* La2 O6 W1 [P21/c]: CHGNet 0.3.0 (machine-learned potential) bulk modulus 52 GPa
* Sc6Ir5Pt [Cmmm], (010) surface, 13.3 Å film: DFT (LDA) density of states within about 0.2 eV of the Fermi level 0.640 states/eV per atom
* Cd3 Mg2 S1 Te4 [Cm], Be-on-Mg substitution (Be_Mg), 1 in 6: SOGGA (remark: doubtful: it includes the strain energy of another functional's geometry) substitution energy 1.08 eV
* Ca1 Ni1 Si2 [Cmcm]: HISS volume 17.2 Å³ per atom
* V3Pd6Cu2Ag [Cmmm]: BEEF-vdW volume 14.8 Å³ per atom
* As1 Hf2 Ni9 [P4/mmm], Bi-on-As substitution (Bi_As), 1 in 4: SOGGA density of states within about 0.4 eV of the Fermi level 0.433 states/eV per atom
* Cd2 Ge1 P4 Sn1(100) surface [I-4], 14.5 Å film: DFT (r2SCAN) theoretical smallest direct gap 1.195 eV
* Pt3 V1(001) surface [P21/m], 8.9 Å film: DFT (r2SCAN) (remark: doubtful) surface energy 1.85 J/m²
* Al6 Ir1 Si2 [P31m], neutral Ir-on-Al antisite defect (Ir_Al) (4-fold site), 27-atom cell: DFT (r2SCAN) density of states within about 0.4 eV of the Fermi level 0.284 states/eV per atom
* Si5C [P-4m2], neutral Si vacancy (site 3 of 6), 48-atom cell: TM (remark: doubtful) density of states within about 0.4 eV of the Fermi level 0.138 states/eV per atom
* Ga3 In1 S1 Se3 [Pm], two-dimensional crystal, 1 layer: evGW0@r²SCAN theoretical band gap 3.79 eV
* N3 Sc2 Y1(100) surface [P4/nmm], 8.2 Å film: DFT (r2SCAN) (remark: doubtful: the gap is so narrow that the bands may be crossed or inverted) theoretical smallest direct gap 0.032 eV
* Ni3 Pt13 [Amm2], neutral Pt vacancy (V_Pt) (site 6 of 7), 32-atom cell, Ni-rich: MACE-MPA-0 (machine-learned potential) formation energy 1.14 eV
* Ag1 Bi1 In1(001) surface [Immm], 11.7 Å film: r²SCAN+SOC (remark: doubtful: it includes the strain energy of another functional's geometry) surface energy 0.52 J/m²
* Au1 C2 Cr4 Ge1 [P-6m2], Sb-on-Cr substitution (Sb_Cr) (site 2 of 2), 1 in 16: hybrid DFT (HSE06) (remark: doubtful: the cells may be in different spin or electronic states, so their differences needn't come from the stated change) density of states within about 0.4 eV of the Fermi level 0.246 states/eV per atom, net spin moment of the cell 44.92 μB
* SrAl4O7 [C2/c], Rb substituting for Sr, 1 in 4: DD-RSH-CAM (remark: doubtful) theoretical widest gap near the Fermi level 5.168 eV; vs experimental value: SrAl4O7 (C2/c): optical gap = 5.11 eV (powder, doped with 15% Dy3+, combustion synthesis, UV absorption)
* Cl1 Rh1 Te1 [C2/m], two-dimensional crystal, 2 layers: HSEsol theoretical smallest direct gap 1.902 eV; vs experimental value: bulk Cl1 Rh1 Te1 (C2/m): band gap = 0.7 eV (295 K, transmission EELS excitation onset)
* Heusler NbCo2Al [Fm-3m]: r²SCAN+rVV10 density of states within about 0.4 eV of the Fermi level 0.248 states/eV per atom, spin polarisation near the Fermi level 90.61 %, largest spin moment on one atom 1.182 μB; vs experimental value: ordered moment = 0.67 μB (for Co)
* Cu4 Mn1 Pd4(110) surface [I4/mmm], 11.1 Å film: DFT (LDA) work function 5.24 eV
* Ag3 In1 Mg2(11-20) surface [P-3m1], 9.4 Å film: DFT (r2SCAN) work function 4.10 eV
* Ca3CuIn3Si2 [P-62m], (10-10) surface, 18.7 Å film: DFT (r2SCAN) density of states within about 0.2 eV of the Fermi level 0.293 states/eV per atom
* Ag1 Al1 Co2 [P3m1]: r²SCAN+rVV10 magnetic moment 0.91 μB per atom
* ilmenite cadmium metastannate, C-on-O substitution (C_O), 1 in 24: r²SCAN+D3(BJ) theoretical widest gap near the Fermi level 0.802 eV, theoretical gap between filled and empty levels 0.802 eV; vs experimental value: undoped CdSnO3 (ilmenite, R-3): band gap = 3.07 eV
* Al1 Cu2, film, in (10-10) orientation,, about 11 Å thick ({211} on the underlying cubic axes), with In for the outermost Al: DFT (PBEsol) work function 4.38 eV
* Mg2 S4 Te1 Zn3(11-20) surface [R3m], 5.9 Å film: DFT (PBEsol) electron affinity 3.43 eV
* Ba1 Te4 U1(100) surface [C2/m], 12.3 Å film: DFT (r2SCAN) magnetic moment 0.43 μB per atom
* Mo2 V9 [C2/m], Zr-on-vanadium substitution (Zr_V) (site 3 of 5), 11.1% Zr: DFT (r2SCAN) density of states within about 0.4 eV of the Fermi level 1.274 states/eV per atom
* Ba5 Li1 Nb4 O15 [R-3m], S-on-O substitution (S_O) (site 1 of 3), 1 in 15: hybrid DFT (HSE06) substitution energy 3.54 eV
* Ni6In2SnSb [P-6m2]: DFT (r2SCAN) density of states within about 0.2 eV of the Fermi level 0.576 states/eV per atom
* Au1 Ba1 Co1 P1(100) surface [P4/nmm], 7.6 Å film: SevenNet-l3i5 (machine-learned potential) surface energy 0.40 J/m²
* Zn2Cl3Br [Pmm2], Cd substituting for Zn (next to 2 Br and 2 Cl), 1 in 8: r²SCAN+D3(BJ)-ATM substitution energy 0.25 eV
* Ta2 W3 [R-3m]: DFT (r2SCAN) formation energy -0.12 eV per atom